Simulation summary

tetragonal Nd₂Ti₂O₅Se₂ (I4/mmm, #139) | DFT-HSE06 (remark: 4f levels left out) | calculated VBM–CBM gap 1.3 eV
orthorhombic In₃AsO₇ (Cmcm, #63) | DFT-HSE06 | calculated VBM–CBM gap 2.6 eV
tetragonal BST50 (I4mm, #107) | G0W0 with spin-orbit coupling | calculated VBM–CBM gap 3.6 eV [expt.: Ba0.5Sr0.5TiO3 (alloy, Pm-3m): optical gap 3.2 eV (film, spin-coated at 8000 rpm on Si, annealed at 850 C, Tauc plot from reflectance)]
tetragonal CaLaFeO₄ (I4mm, #107) | DFT-HSE06 | calculated VBM–CBM gap 3.7 eV
tetragonal Mg₂HgCdS₄ (I-42m, #121) | DFT-HSE06 | calculated VBM–CBM gap 2.6 eV
triclinic Cu₈HfSi₃S₁₂ (P1, #1) | B3LYP | calculated VBM–CBM gap 2.7 eV
orthorhombic Ba₃SnO₄ (Pnma, #62) | DFT-HSE06 | calculated VBM–CBM gap 3.5 eV
orthorhombic PbCrO(BO₃) (Pnma, #62) | DFT-HSE06 | calculated VBM–CBM gap 3.3 eV
Cd2SnO4 (Pbam) | DFT-r2SCAN | calculated VBM–CBM gap 1.1 eV
pyrite-type ruthenium diselenide | DFT-HSE06 | calculated VBM–CBM gap 1.2 eV [expt.: band gap 0.9 eV]
cubic IrBe₄Al (F-43m, #216) | DFT-HSE06 | calculated VBM–CBM gap 1.2 eV
triclinic HfTi₃O₈ (P-1, #2) | DD-RSH-CAM with spin-orbit coupling | calculated VBM–CBM gap 4.9 eV
orthorhombic Ag₂GeTe₂Se (Cmc2₁, #36) | QSGW | calculated VBM–CBM gap 0.8 eV
monoclinic CuGa₅Se₈ (C2, #5) | DFT-r2SCAN | calculated VBM–CBM gap 0.8 eV
orthorhombic SrSnO₂ (Pmmn, #59) | DFT-HSE06 | calculated VBM–CBM gap 1.8 eV
orthorhombic Mg₂Al₂O₅ (Ima2, #46) | DFT-HSE06 | calculated VBM–CBM gap 5.1 eV
rhombohedral Ba₂SeS (R-3m, #166) | DFT-HSE06 | calculated VBM–CBM gap 2.9 eV
monoclinic Ti₃GeO₈ (P2/m, #10) | HSEsol | calculated VBM–CBM gap 3.2 eV
tetragonal Zn₂SnGeP₄ (I-4, #82) | DFT-r2SCAN | calculated VBM–CBM gap 1.4 eV
Ba(C2H2O4)(C2O4)·2H2O (C2/c) | DFT-r2SCAN | calculated VBM–CBM gap 3.7 eV
cubic InGa₃N₄ (P-43m, #215) | DD-r²SCANH with spin-orbit coupling | calculated VBM–CBM gap 2.4 eV [expt.: In0.25Ga0.75N (alloy, wurtzite, P63mc): band gap 2.71 eV (film, spectroscopic ellipsometry)]
tetragonal Sr₄Ti₃O₁₀ (I4/mmm, #139) | an optimally tuned hybrid with spin-orbit coupling | calculated VBM–CBM gap 3.8 eV [expt.: Sr4Ti3O10 (I4/mmm): band gap 3.39 eV (film, 49.3 nm, in the basal plane, ellipsometry and reflectivity)]
hexagonal antiperovskite Ba₃SbN | DFT-HSE06 | calculated VBM–CBM gap 1.4 eV
monoclinic SrHg₂Te₃ (Cc, #9) | G0W0 with spin-orbit coupling | calculated VBM–CBM gap 1.0 eV
monoclinic SmNi₂Sn₂ (P2₁/m, #11) | DFT-r2SCAN (remark: 4f levels left out) | calculated VBM–CBM gap 0.0 eV
chalcopyrite copper aluminum disulfide | DFT-HSE06 | calculated VBM–CBM gap 3.1 eV [expt.: band gap 3.49 eV (chalcopyrite)]
natisite-type Na₂TiGeO₅ | DFT-HSE06 | calculated VBM–CBM gap 5.3 eV
CaRu15C64O64 (C2/m) | r²SCAN+rVV10 | calculated VBM–CBM gap 1.1 eV
orthorhombic antimony selenoiodide (Pnma, #62) | G0W0 with spin-orbit coupling | calculated VBM–CBM gap 2.0 eV [expt.: optical gap 1.66 eV (single crystal, 300 K, optical transmission)]
orthorhombic GaAlN₂ (Pna2₁, #33) | DFT-HSE06 | calculated VBM–CBM gap 4.4 eV
hexagonal Mn₃N (P6₃22, #182) | r²SCAN+rVV10 | calculated VBM–CBM gap 0.0 eV
monoclinic Cs₂TaNiS₄ (C2/c, #15) | DFT-HSE06 | calculated VBM–CBM gap 2.6 eV